{"compound": "GaNbO4", "space_group": "Pnc2", "method": "PET-OMAD-S (machine-learned potential)", "bulk modulus K [GPa]": 180}
{"compound": "Au4PdIn", "space_group": "C2/m", "method": "PBEsol", "bulk modulus K [GPa]": 159}
{"compound": "Al2Ga3P3Se3", "space_group": "Pm", "method": "PBEsol", "average volume per atom [A^3/atom]": 22.1}
{"compound": "BaPdAs", "space_group": "P-6m2", "method": "r2SCAN", "computed bandgap [eV]": 0.00}
{"compound": "MnTe2", "space_group": "P6_3/mmc", "method": "r2SCAN+rVV10", "remark": "not the ground state", "minimum optical phonon frequency ω_min at the Γ point (imaginary modes negative) [cm⁻¹]": 22.13}
{"compound": "Ti2IrSi2", "space_group": "Immm", "method": "optB88-vdW", "average volume per atom [A^3/atom]": 14.9}
{"compound": "InGaZnO4", "space_group": "R3m", "system": "-2% [0001] uniaxial strain", "method": "PBEsol0", "computed bandgap [eV]": 3.70, "observed": "unstrained InGaZnO4 (R-3m): band gap = 3.27 eV (powder, optical gap)"}
{"compound": "CdHgZnTe3", "space_group": "P3m1", "method": "M08-HX", "remark": "doubtful: differences from other cells or methods may come from unequal k-meshes, smearings or other settings", "computed smallest direct gap [eV]": 3.345}
{"compound": "K2SrSnS4", "space_group": "I-42m", "method": "HLE16", "average high-frequency dielectric constant": 3.584, "long-wavelength refractive index n∞ averaged over polarisation directions": 1.893, "linear birefringence (e-ray index minus o-ray index)": 0.103}
{"compound": "ZnBeSe2", "space_group": "I-42d", "method": "HSE06", "computed bandgap [eV]": 3.61}
{"compound": "IrPtNi2Ge2", "space_group": "P4mm", "method": "PBEsol+DMFT", "max. long-lived d moment (PM state) [μ_B]": 0.070, "largest instantaneous d-electron local moment [μ_B]": 0.976, "quasiparticle mass enhancement 1/Z": 1.213}
{"compound": "Ti2Ta5W", "space_group": "C2", "method": "EAM (force field)", "average volume per atom [A^3/atom]": 17.6}
{"compound": "CuSnBi", "space_group": "P6_3mc", "system": "4 GPa", "method": "PET-MAD-S 1.6 (machine-learned potential)", "average volume per atom [A^3/atom]": 23.0}
{"compound": "MgZr3N", "space_group": "Pmmm", "system": "-3.6% biaxial strain parallel to (100), zero out-of-plane strain", "method": "HSE06", "computed bandgap [eV]": 0.00}
{"compound": "chalcopyrite MgSiP2", "space_group": "I-42d", "system": "uniaxially strained by +2% along [110], zero transverse strain", "method": "r2SCAN", "remark": "without LO-TO splitting", "highest optical phonon frequency at Γ [cm⁻¹]": 472}
{"compound": "L12 Ag3In", "method": "LDA", "density of states within about 0.2 eV of the Fermi energy [states/eV per atom]": 0.283, "average band velocity magnitude at EF [10⁵ m/s]": 12.53}
{"compound": "InGaAl2N4", "space_group": "I-42m", "system": "+1.2% biaxial strain in the (001) plane", "method": "r2SCAN", "remark": "without LO-TO splitting", "highest optical phonon frequency at Γ [cm⁻¹]": 670}
{"compound": "ramsdellite TiO2", "space_group": "Pnma", "system": "+2.4% biaxial strain in the (100) plane", "method": "r2SCAN", "unit cell dimension a [angstrom]": 9.241, "lattice parameter b [angstrom]": 3.030, "c-axis lattice parameter [angstrom]": 5.004, "ρ_calc [g/cm³]": 3.785, "average nearest-neighbor distance ⟨dNN⟩ [angstrom]": 1.883, "minimum first-shell coordination distance d_min of O [angstrom]": 1.868, "observed": "TiO2 (Pnma): a = 9.459, b = 2.958, c = 4.902 Å (diffraction, on the paper's own axes); unstrained TiO2 (TiO2-R (ramsdellite), Pnma): density = 3.87 g/cm³"}
{"compound": "Al3GaC2O2", "space_group": "Fmm2", "system": "-1.6% [010] uniaxial strain", "method": "HISS", "average volume per atom [A^3/atom]": 11.1}
{"compound": "Lu2AlInO6", "space_group": "P2_1/c", "method": "r2SCAN", "minimum optical phonon frequency ω_min at the Γ point (imaginary modes negative) [cm⁻¹]": 74.69, "average high-frequency dielectric constant": 4.039, "long-wavelength refractive index n∞ averaged over polarisation directions": 2.010}
{"compound": "NbAg", "space_group": "P4/nmm", "method": "PBEsol", "formation energy per atom [eV atom⁻¹]": 0.10}
{"compound": "Zr2Nb2AlGa", "space_group": "Cmcm", "method": "AM05", "remark": "doubtful: it includes the strain energy of another functional's geometry", "formation energy per atom [eV atom⁻¹]": -0.37}
{"compound": "AuCu2", "space_group": "C2/m", "method": "HSE12s", "density of states within about 0.4 eV of the Fermi energy [states/eV per atom]": 0.215}
{"compound": "Zn5S2Se3", "space_group": "R3m", "method": "HSE06", "computed bandgap [eV]": 2.52, "observed": "ZnS0.4Se0.6 (alloy, F-43m): band gap = 2.83 eV (film, optical transmittance)"}